Computed values

[GGA-PBE] KFeO2 (Pbca) (remark: in its own antiferromagnetic order): magnetic moment per atom = 0.00 Bohr magnetons per atom
[PBE0] Co2Al5 (P63/mmc): magnetic moment per atom = 0.00 Bohr magnetons per atom
[HSE06+D3] MnV2O4 (Fd-3m) (remark: D3 may have made this false): magnetic moment per atom = 0.43 Bohr magnetons per atom; vs expt.: saturation moment per atom 0.293 μB (spinel, 4 K)
[HSE06+D3] europium (Eu) (Im-3m) (remark: in its own antiferromagnetic order): magnetic moment per atom = 0.00 Bohr magnetons per atom
[HSE06+D3] GdRh (Pm-3m): magnetic moment per atom = 3.46 Bohr magnetons per atom; vs expt.: GdRh (phase not stated): saturation moment per atom 3.3 μB (4.2 K)
[GGA-PBEsol] europium(III) vanadate (EuVO4) (I41/amd): magnetic moment per atom = 1.00 Bohr magnetons per atom
[RPBE] CeRu2Si2 (I4/mmm) (remark: in its own antiferromagnetic order): magnetic moment per atom = 0.00 Bohr magnetons per atom
[optB88-vdW] Mn3Sn (P63/mmc) (remark: in its own antiferromagnetic order): magnetic moment per atom = 0.00 Bohr magnetons per atom
[r2SCANh] red bronze KMo3O9 (C2/m): magnetic moment per atom = 0.00 Bohr magnetons per atom
[RPBE] EuZn2P2 (P-3m1): magnetic moment per atom = 1.40 Bohr magnetons per atom; vs expt.: saturation moment per atom 1.36 μB (trigonal CaAl2Si2-type, single crystal, 2 K, SQUID magnetisation isotherm)
[vdW-DF2] Heusler Rh2MnSn (Fm-3m) (remark: in its own antiferromagnetic order): magnetic moment per atom = 0.00 Bohr magnetons per atom; vs expt.: saturation moment per atom 0.775 μB (Heusler, 5 K)
[BEEF-vdW] CeB6 (Pm-3m) (remark: in its own antiferromagnetic order): magnetic moment per atom = 0.00 Bohr magnetons per atom
[LAK] YGa (Cmcm): magnetic moment per atom = 0.13 Bohr magnetons per atom
[rev-vdW-DF2] Pb4FeSb6S14 (P21/c): magnetic moment per atom = 0.00 Bohr magnetons per atom
[HSE06+D3] CsCeCdSe3 (Cmcm) (remark: in its own antiferromagnetic order): magnetic moment per atom = 0.00 Bohr magnetons per atom
[PBE+U] rock-salt VN (Fm-3m) (remark: in its own antiferromagnetic order): magnetic moment per atom = 0.00 Bohr magnetons per atom
[DFT-LDA] Heusler Fe2MnSi (remark: in its own antiferromagnetic order): magnetic moment per atom = 0.00 Bohr magnetons per atom; vs expt.: saturation moment per atom 0.583 μB (L2_1)
[MS2] L12 ScPt3: magnetic moment per atom = 0.00 Bohr magnetons per atom
[PBE+D3] BaCoF4 (Cmc21) (remark: in its own antiferromagnetic order): magnetic moment per atom = 0.00 Bohr magnetons per atom
[RPBE] LiYbW2O8 (P2/c): magnetic moment per atom = 0.08 Bohr magnetons per atom
[optB88-vdW] Heusler Ru2MnGa (Fm-3m) (remark: in its own antiferromagnetic order): magnetic moment per atom = 0.00 Bohr magnetons per atom
[HSEsol] Mn7SiO12 (I41/acd): magnetic moment per atom = 1.45 Bohr magnetons per atom
[BLYP] Na2Ti2Sb2O (I4/mmm) (remark: in its own antiferromagnetic order): magnetic moment per atom = 0.00 Bohr magnetons per atom
[GGA-PBEsol] manganous iodide (MnI2) (P-3m1) (remark: in its own antiferromagnetic order): magnetic moment per atom = 0.00 Bohr magnetons per atom
[BEEF-vdW] GdPd (Cmcm) (remark: in its own antiferromagnetic order): magnetic moment per atom = 0.00 Bohr magnetons per atom
[rev-vdW-DF2] HfAu2 (I4/mmm): magnetic moment per atom = 0.00 Bohr magnetons per atom
[vdW-DF-cx] yttrium nickel borocarbide (YNi2B2C) (I4/mmm): magnetic moment per atom = 0.00 Bohr magnetons per atom
[PBE0] rock-salt SmS (Fm-3m), 4f electrons in the valence: magnetic moment per atom = 3.00 Bohr magnetons per atom
[r2SCANh] β-FeSe (P4/nmm) (remark: in its own antiferromagnetic order): magnetic moment per atom = 0.00 Bohr magnetons per atom
[RPBE] BaYb2CuO5 (Pnma): magnetic moment per atom = 0.11 Bohr magnetons per atom
[DFT-LDA] lacunar spinel GaV4S8 (F-43m): magnetic moment per atom = 0.00 Bohr magnetons per atom; vs expt.: saturation moment per atom 0.062 μB
[r2SCAN meta-GGA] cubic Laves phase ZrCr2 (remark: in its own antiferromagnetic order): magnetic moment per atom = 0.00 Bohr magnetons per atom